DFT-PBEsol run on lanthanum sesquioxide in C2/m, with -1% equibiaxial strain applied parallel to (11-20) finished: lattice parameter a = 6.695 angstrom, b = 3.945 angstrom, lattice constant c = 5.976 angstrom
DFT-r2SCAN run on Rb2CdGe in Cmcm finished: lattice parameter a = 11.02 angstrom, b = 8.359 angstrom, lattice constant c = 6.491 angstrom
DFT-r2SCAN run on antiferrodistortive strontium titanium trioxide, zinc substitutional on titanium, on 1 of 8 sublattice sites finished: lattice parameter a = 5.530 angstrom, lattice constant c = 7.833 angstrom, average of the 6 shortest interatomic distances from the doping site = 2.012 angstrom, ΔV/V (per-atom volumes) = 0.514 %
DFT-r2SCAN run on A15 Nb₃Rh, cobalt substitutional on rhodium, on 1 of 8 sublattice sites finished: lattice parameter a = 5.138 angstrom, average of the 12 shortest interatomic distances from the doping site = 2.843 angstrom, ΔV/V (per-atom volumes) = -0.627 %
DFT-PBEsol run on LiUN₂ in I4₁/amd finished: lattice parameter a = 4.324 angstrom, lattice constant c = 11.02 angstrom [observed: a = 4.391, c = 11.044 Å (diffraction)]
DFT-r2SCAN run on Ba₂AlTe₄ in P2₁/m finished: lattice parameter a = 8.163 angstrom, b = 6.778 angstrom, lattice constant c = 9.926 angstrom
r2SCAN+rVV10 run on Ge₂As₂Te₅ in P-3m1, iridium substitutional on germanium, on 1 of 8 sublattice sites finished: lattice parameter a = 4.096 angstrom, lattice constant c = 16.71 angstrom, average of the 6 shortest interatomic distances from the doping site = 2.698 angstrom, ΔV/V (per-atom volumes) = -1.555 %
r2SCAN+D3(BJ) run on ε-indium(II) selenide in P-6m2, boron substitutional on selenium (site 2 of 2), on 1 of 16 sublattice sites finished: lattice parameter a = 4.022 angstrom, lattice constant c = 16.66 angstrom, average of the 3 shortest interatomic distances from the doping site = 2.271 angstrom, ΔV/V (per-atom volumes) = -1.325 %
r2SCAN+D3(BJ) run on Al2In13Ga9Se24 in P31m, middle pair finished: lattice parameter a = 6.741 angstrom, lattice constant c = 33.17 angstrom, d_min(Al–Al) = 3.892 angstrom
DFT-HSE06 run on LuGaB₂O₆ in R-3 finished: lattice parameter a = 4.728 angstrom, lattice constant c = 15.35 angstrom
DFT-r2SCAN run on Sc₂NS in P6₃/mmc finished: lattice parameter a = 3.361 angstrom, lattice constant c = 11.73 angstrom
DFT-r2SCAN run on TiMnSb in Pnma (remark: doubtful) finished: lattice parameter a = 6.856 angstrom, b = 3.989 angstrom, lattice constant c = 8.047 angstrom, D_calc = 6.777 g/cm³, mean NN distance = 2.729 angstrom, shortest interatomic distance = 2.664 angstrom
DFT-HSE06 run on SrHOI in P63mc finished: lattice parameter a = 4.274 angstrom, lattice constant c = 11.59 angstrom
DFT-r2SCAN run on Au₆AgSn₅ in Pm finished: lattice parameter a = 4.248 angstrom, b = 5.663 angstrom, lattice constant c = 11.39 angstrom
DFT-r2SCAN run on Ca₅Y₃S₈ in R-3m, lead substitutional on calcium (site 1 of 3), on 1 of 10 sublattice sites finished: lattice parameter a = 7.956 angstrom, lattice constant c = 19.58 angstrom, average of the 6 shortest interatomic distances from the doping site = 2.886 angstrom, ΔV/V (per-atom volumes) = 1.248 %
DFT-PBEsol run on M-gadolinium orthotantalate, titanium substitutional on gadolinium, on 1 of 4 sublattice sites (remark: doubtful) finished: lattice parameter a = 6.889 angstrom, b = 10.94 angstrom, lattice constant c = 4.991 angstrom, average of the 8 shortest interatomic distances from the doping site = 2.305 angstrom, ΔV/V (per-atom volumes) = -3.422 %
DFT-PBEsol run on arsenic in C2/m (remark: doubtful: the cells may differ in a second way, such as a distortion that only some of them made, so their differences needn't come from the stated change) finished: lattice parameter a = 3.798 angstrom, b = 3.813 angstrom
DFT-r2SCAN run on HfZrTiN₃ in P-6m2 finished: lattice parameter a = 3.094 angstrom, lattice constant c = 16.04 angstrom
DFT-r2SCAN run on Ta₃Zn₂N in P4₁32, niobium substitutional on tantalum, on 1 of 12 sublattice sites finished: lattice parameter a = 6.954 angstrom, average of the 2 shortest interatomic distances from the doping site = 2.187 angstrom, ΔV/V (per-atom volumes) = 0.104 %
DFT-r2SCAN run on Ta₈Mo in I4/mmm finished: lattice parameter a = 9.871 angstrom, lattice constant c = 3.277 angstrom, D_calc = 16.05 g/cm³, mean NN distance = 2.812 angstrom, shortest interatomic distance = 2.799 angstrom
DFT-r2SCAN run on Ti2WAgAl8 in P4mm, Cd substituting for Al (next to 8 Al and 4 W), 1 in 16 finished: lattice parameter a = 4.041 angstrom, lattice constant c = 11.53 angstrom, average of the 12 shortest interatomic distances from the doping site = 2.826 angstrom, ΔV/V (per-atom volumes) = 1.216 %
DFT-r2SCAN run on Co₈Ge in I4/mmm finished: lattice parameter a = 7.518 angstrom, lattice constant c = 3.549 angstrom
DFT-r2SCAN run on Pt₂CuAl in P4/mmm, indium substitutional on copper, on 1 of 8 sublattice sites finished: lattice parameter a = 3.986 angstrom, lattice constant c = 3.537 angstrom, average of the 12 shortest interatomic distances from the doping site = 2.789 angstrom, ΔV/V (per-atom volumes) = 2.156 %
DFT-r2SCAN run on NiAs-type AlP in P63/mmc, Hg substituting for Al, 1 in 18 finished: lattice parameter a = 3.609 angstrom, lattice constant c = 5.765 angstrom, average of the 6 shortest interatomic distances from the doping site = 2.657 angstrom, ΔV/V (per-atom volumes) = 2.081 %